{"formula": "CsGaSbBr7", "sg": "Cm", "xc": "r2SCAN+rVV10", "calculated minimum direct energy gap [eV]": 3.15}
{"formula": "Bi3SICl2", "sg": "C2/m", "xc": "r2SCAN+rVV10", "vertical energy spacing from the valence band edge to the next band below [eV]": 0.29, "minimum CB to CB+1 separation ΔE_min around the CBM [eV]": 0.22, "minimum splitting between the top two valence bands near the VBM [eV]": 0.17}
{"formula": "Hg2SnS4", "sg": "I-4", "xc": "r2SCAN meta-GGA", "density [g/cm^3]": 5.95, "energy above the lowest-energy combination of other phases [meV/atom]": 43, "cohesive energy (E_coh) [eV/atom]": 2.59}
{"formula": "lead hafnate (PbHfO3)", "sg": "P4/mbm", "xc": "a calculation of effective masses (r2SCAN on HSE06's structure, without spin-orbit coupling)", "r²SCAN mean hole effective mass m_h* [m₀]": 1.00, "electron density-of-states effective mass [m₀]": 0.51, "lightest principal electron mass [m₀]": 0.28, "effective electron mass m_n* in the direction of largest mass [m₀]": 0.43, "energy of the next band above the CBM at the same k-point, relative to the CBM [eV]": 0.00, "m*_DOS,h [m₀]": 1.04}
{"formula": "SrCoRuAs2", "sg": "I-4m2", "xc": "DFT (PBEsol)", "e-ph-limited resistivity at 300 K, minimised over current direction [micro-ohm cm]": 36.66, "ratio of the largest to the smallest principal resistivity": 1.30, "resistivity due to phonon scattering at 77 K, calculated with Ziman's formula [micro-ohm cm]": 7.03, "temperature coefficient of the phonon-limited resistivity at 300 K [% per K]": 0.36, "electron momentum relaxation time at 300 K (Drude model) [fs]": 11.2, "Drude plasma frequency ω_p from PBEsol [eV]": 3.32}
{"formula": "PZT 50/50 (Pb2ZrTiO6)", "sg": "R3", "case": "wavelength: 1064", "xc": "at 1064 nm, r2SCAN carried to HSE06's gap by Miller's rule", "effective NLO coefficient at 1064 nm for optimised phase-matching angles [pm/V]": 2.38, "phase-matched second-harmonic figure of merit d_eff²/n³ at a fundamental wavelength of 1064 nm [pm²/V²]": 0.40, "powder d_eff (λ = 1064 nm) [pm/V]": 7.22, "largest nonlinear optical coefficient d at 1064 nm with all waves polarised in the same direction [pm/V]": 12.75}
{"formula": "Rb2MnGeCl6", "sg": "Amm2", "xc": "r2SCAN+rVV10", "heat of formation [eV/atom]": -1.75}
{"formula": "CsTa(BO3)2", "sg": "R-3m", "xc": "r2SCAN meta-GGA", "calculated minimum direct energy gap [eV]": 3.10}
{"formula": "LuMg2Zn4", "sg": "I4/mmm", "xc": "r2SCAN meta-GGA", "net spin moment [μB/atom]": 0.00}
{"formula": "ordered LiHg0.5Zn0.5", "sg": "F-43m", "xc": "r2SCAN+rVV10", "net spin moment [μB/atom]": 0.00}
{"formula": "RbCo2As2", "sg": "I4/mmm", "xc": "r2SCAN meta-GGA", "flat-surface solar absorptance [%]": 59, "−ε_1/ε_2 at 300 nm": 0.00, "reflectance at 300 nm [%]": 30, "light transmittance τ_v of a layer of thickness 10 nm under daylight illumination [%]": 43, "reflectance difference between polarizations at 300 nm [points]": 2, "ratio of the two largest principal plasma energies (smaller/larger)": 1}
{"formula": "NbSe2Cl2", "sg": "P-1", "xc": "r2SCAN+rVV10", "static relative permittivity": 7.0}
{"formula": "NaSr3Mg4Rh2", "sg": "Pm", "xc": "r2SCAN meta-GGA", "V/N [A^3/atom]": 29.6}
{"formula": "MgNiTi2O6", "sg": "R3", "xc": "r2SCAN+U", "net spin moment [μB/atom]": 0.00}
{"formula": "alpha-tin monoselenide", "expt.": "smallest direct gap 1.05 eV (orthorhombic layered Pmcn, 300 K, polarised white-light reflection/transmission)", "xc": "HSE06 hybrid DFT", "calculated minimum direct energy gap [eV]": 0.94}
{"formula": "mercury peroxide (HgO2)", "sg": "C2/m", "xc": "r2SCAN with spin-orbit coupling", "(S²σ)_max for electron doping (CRTA, τ = 10 fs, T = 600 K) [μW/(cm K²)]": 18.5, "power factor S²σ at optimal hole doping at 600 K for a relaxation time of 10 fs [μW/(cm K²)]": 27.4, "maximum n-type power factor along the best axis at 600 K (τ = 10 fs) [μW/(cm K²)]": 27.1, "maximum p-type power factor along the best axis at 600 K (τ = 10 fs) [μW/(cm K²)]": 34.0, "electron conductivity effective mass m*_c (n = 10²⁰ cm⁻³, T = 600 K) [m₀]": 0.82, "inertial (conductivity) effective mass at 600 K with 10²⁰ holes/cm³ [m₀]": 1.01}
{"formula": "Ca2ScN2", "sg": "P-3m1", "xc": "DFT (PBEsol)", "density [g/cm^3]": 2.92, "total density of states (TDOS) at E_F [per eV per atom]": 0.15}
{"formula": "FLiBe (Li2BeF4)", "sg": "Pnma", "xc": "r2SCAN+rVV10", "static relative permittivity": 5.8}
{"formula": "Li6NiZn2Si3", "sg": "Imm2", "xc": "r2SCAN meta-GGA", "heat of formation [eV/atom]": -0.27}
{"formula": "Cs4HgTe2", "sg": "P3m1", "xc": "r2SCAN+rVV10", "V/N [A^3/atom]": 54.6}
{"formula": "nickel nitride (Ni3N)", "sg": "R-3c", "xc": "r2SCAN meta-GGA", "net spin moment [μB/atom]": 0.00}
{"formula": "La3MgO", "sg": "Pm-3m", "xc": "r2SCAN meta-GGA", "density [g/cm^3]": 5.65, "energy above the lowest-energy combination of other phases [meV/atom]": -36, "cohesive energy (E_coh) [eV/atom]": 4.58, "total density of states (TDOS) at E_F [per eV per atom]": 0.71}
{"formula": "Cs2LiGaF6", "sg": "P-3m1", "xc": "r2SCAN meta-GGA", "net spin moment [μB/atom]": 0.00}
{"formula": "potassium tetrathiovanadate (K3VS4)", "sg": "I-43m", "xc": "r2SCAN+rVV10", "density [g/cm^3]": 2.27, "energy above the lowest-energy combination of other phases [meV/atom]": 54, "cohesive energy (E_coh) [eV/atom]": 3.84}
{"formula": "Bi4O7", "sg": "P2_1", "xc": "r2SCAN, of the electrons alone, at long wavelengths", "birefringence Δn": 0.198, "RI": 2.588}
{"formula": "δ-gallium selenide", "sg": "P6_3mc", "expt.": "GaSe (P63mc): band gap 2.3 eV (film, 3 layers, 77 K, scanning tunnelling spectroscopy)", "xc": "HSE06 hybrid DFT", "calculated minimum direct energy gap [eV]": 1.88}
{"formula": "LaCoGe2", "sg": "Cmcm", "case": "element: Co", "xc": "r2SCAN meta-GGA", "average screening-induced shift of the cobalt 2p3/2 level [eV]": -0.26}
{"formula": "Rb3NbTe4", "sg": "Pnma", "xc": "r2SCAN+rVV10", "density [g/cm^3]": 4.29, "energy above the lowest-energy combination of other phases [meV/atom]": -49, "cohesive energy (E_coh) [eV/atom]": 3.40}
{"formula": "C40 niobium disilicide", "expt.": "volume 14.60 Å³/atom (diffraction)", "xc": "r2SCAN meta-GGA", "V/N [A^3/atom]": 14.6}
{"formula": "ZnGaON", "sg": "Pmn2_1", "xc": "r2SCAN+rVV10", "density [g/cm^3]": 5.96, "energy above the lowest-energy combination of other phases [meV/atom]": -4, "cohesive energy (E_coh) [eV/atom]": 4.28}
{"formula": "Ca4Ga2As2S3", "sg": "R-3m", "xc": "r2SCAN meta-GGA", "net spin moment [μB/atom]": 0.00}
{"formula": "Na2HgSnS4", "sg": "I-4", "xc": "r2SCAN+rVV10", "calculated bandgap [eV]": 1.96}